formula, space group, system, theory, remark, result, measured
beta-Si3N4, -, -0.75% uniaxial strain along [11-20], MACE-MPA-0 (machine-learned potential), -, elastic strain energy 0.615 meV atom⁻¹; axial stress under uniaxial loading (tensile positive) -2.472 GPa, -
NaIrSSe, R3m, -, vdW-DF2, -, calculated minimum direct band gap 0.540 eV, -
Zr3TiP2Se4, Pm, -, HSE06+D3(BJ), -, calculated band gap Eg 0.00 eV, -
LiCuP2, C2/m, -, DFT-HSE06, -, calculated band gap Eg 0.69 eV, -
Sr4Zn, I4/mmm, -, DFT-HSE06, -, second-order elastic constant C33 26.86 GPa; second-order elastic constant C44 9.45 GPa; Poisson's ratio νH in the Hill approximation 0.223; longitudinal sound speed in the polycrystalline material 3.049 km s⁻¹; aggregate shear-wave velocity VS 1.821 km s⁻¹; elastic Debye temperature θD 167.6 K, -
Li2TlAsI6, R-3, -, GW (G0W0 from HSE06), -, calculated minimum direct band gap 3.219 eV, -
RuNi2Cu, P-6m2, -, HSE03, -, calculated band gap Eg 0.00 eV, -
Ta2W4Ru, R-3m, -, SOGGA, -, mean atomic volume 15.8 Å^3/atom, -
RaSnF6, R-3, at 3 GPa, r2SCAN+D3(BJ), -, mean atomic volume 14.4 Å^3/atom, -
ZnO, F-43m, -2.4% uniaxial strain along [001], Tersoff (force field), -, elastic strain energy 1.648 meV atom⁻¹; axial stress under uniaxial loading (tensile positive) -1.585 GPa, -
BaV2As2O11, R-3m, on the lattice of BaTa2As2O11, MACE-MPA-0 (machine-learned potential), without LO-TO splitting, highest optical phonon frequency at Γ 871 1/cm, -
ZrHf2Ru3, P4/mmm, -, WC, -, average DOS within approximately ±0.2 eV of the Fermi level 0.257 states/eV per atom, -
Cu3Au-type Mn3Ge, -, "+2.4% uniaxial strain along [001], other dimensions held", SCAN+rVV10, -, average DOS within approximately ±0.2 eV of the Fermi level 0.697 states/eV per atom; average vF 2.290 10⁵ m/s; spin polarization near the Fermi level -28.72 %; highest spin magnetic moment among all atomic sites 3.104 μ_B; elastic strain energy 5.986 meV atom⁻¹; axial stress under uniaxial loading (tensile positive) 3.269 GPa, "unstrained Mn3Ge (Pm-3m): ordered moment 0.87 μB (powder, for Mn, saturation magnetisation per Mn)"
CdAl2Se4, P-42m, on the lattice of CuAl2Se4, DFT-HSE06, -, calculated band gap Eg 3.02 eV, "unstrained CdAl2Se4 (I-4): band gap 3.07 eV (single crystal, 85 K, transmittance and reflectance)"
AgCuIn2Te4, I-42m, +2% biaxial strain in the (001) plane, PET-OMat-S (machine-learned potential), without LO-TO splitting, highest optical phonon frequency at Γ 158 1/cm, -
YPtP, P-6m2, -, r2SCAN+SOC, -, average DOS within approximately ±0.2 eV of the Fermi level 0.362 states/eV per atom; average vF 5.567 10⁵ m/s, -